AgInP2C2 [P-3m1, No. 164], at 3 GPa; DFT (PBEsol); volume: 13.7 Å³/atom
Cs2CuPBr6 [P4/mmm, No. 123]; DFT (r2SCAN); volume: 30.0 Å³/atom
PdNiSn2 [Pmn21]; MACE-MPA-0 (machine-learned potential); volume: 18.6 Å³/atom
MgSn3O4 [P4mm, No. 99]; rVV10; volume: 18.3 Å³/atom
VBrCl [Cm]; MACE-MPA-0+D3(BJ) (machine-learned potential) (remark: doubtful); volume: 23.0 Å³/atom
ReSTe [P-3m1]; optB88-vdW; volume: 21.8 Å³/atom; vs measured: ReSTe (F-43m): volume = 21.19 Å³/atom (diffraction)
LuCrO3 [Pnma], at 3 GPa; DFT (PBEsol) (remark: not the ground state); volume: 10.3 Å³/atom
diamond-cubic Ge [Fd-3m, No. 227]; DFT (PBEsol); volume: 23.0 Å³/atom; vs measured: volume = 22.63 Å³/atom (298 K, diffraction)
WAl3 [I4/mmm, No. 139]; PET-OMat-S (machine-learned potential); volume: 15.2 Å³/atom
CuPt-ordered GaAs0.5Sb0.5 [R3m, No. 160]; DFT (PBE); volume: 27.2 Å³/atom
ordered TaS0.75Se1.25 [Pm, No. 6], (001) in-plane biaxial strain of +0.5%; PBE+D3(BJ); volume: 20.8 Å³/atom
ordered Ge0.625Si0.375 [R3m, No. 160]; DFT (LDA); volume: 21.2 Å³/atom
wurtzite BeSe [P63mc]; DFT (PBE); volume: 17.4 Å³/atom
MnRuPtPd [Pmmm, No. 47]; DFT (LDA) (remark: not the ground state); volume: 13.4 Å³/atom
Ag9InSbBi [P3m1, No. 156]; DFT (PBE); volume: 20.0 Å³/atom
Pd5Hg [P3m1, No. 156]; PET-OMAD-S (machine-learned potential); volume: 15.4 Å³/atom
LuLiH2F2 [R3m, No. 160]; PBE+D3(BJ); volume: 11.5 Å³/atom
ordered Ge0.75Si0.25 [P3m1, No. 156], (0001) in-plane biaxial strain of +1.2%; GFN1-xTB (tight binding); volume: 24.1 Å³/atom
W4MoN5 [P-6m2], -1% uniaxial strain along [0001]; DFT (PBEsol); volume: 10.0 Å³/atom
PtSSe [P3m1, No. 156], ordered, space group P3m1, 12% unlike pairs; MACE-MPA-0+D3(BJ) (machine-learned potential); volume: 20.5 Å³/atom
CoAg [P-6m2, No. 187], magnetic moments reversed on every other (10-10) plane; revPBE; volume: 15.0 Å³/atom
W5Te8 [P-3m1, No. 164]; DFT (PBE); volume: 24.3 Å³/atom
TiTaSi2 [P-6m2, No. 187]; DFT (PBEsol); volume: 15.1 Å³/atom
delta-Ni2Si; MACE-MPA-0 (machine-learned potential); volume: 11.0 Å³/atom; vs measured: volume = 10.92 Å³/atom (diffraction)
rock-salt GaN [Fm-3m, No. 225], (001) in-plane biaxial strain of -3%; DFT (LDA); volume: 9.0 Å³/atom; vs measured: unstrained GaN (P63mc): volume = 11.52 Å³/atom (diffraction)
KLaHfO4 [P4/nmm]; DFT (PBEsol); volume: 15.5 Å³/atom
AlB2-type YB2 [P6/mmm], -0.75% uniaxial strain along [1-100]; rSCAN; volume: 12.0 Å³/atom; vs measured: unstrained YB2 (P6/mmm): volume = 12.12 Å³/atom (diffraction)
YInN2 [P4/mmm, No. 123]; DFT (PBEsol); volume: 13.6 Å³/atom
Cr2OSI2 [Pmm2], at 1 GPa; DFT (LDA); volume: 21.2 Å³/atom
BaTaO3 [Pm-3m, No. 221]; r2SCAN+rVV10; volume: 13.6 Å³/atom
Ge7Si3 [R3m]; PET-OMAD-S (machine-learned potential); volume: 21.8 Å³/atom
Ti3TaSi8 [Cm, No. 8]; SevenNet-l3i5 (machine-learned potential); volume: 14.6 Å³/atom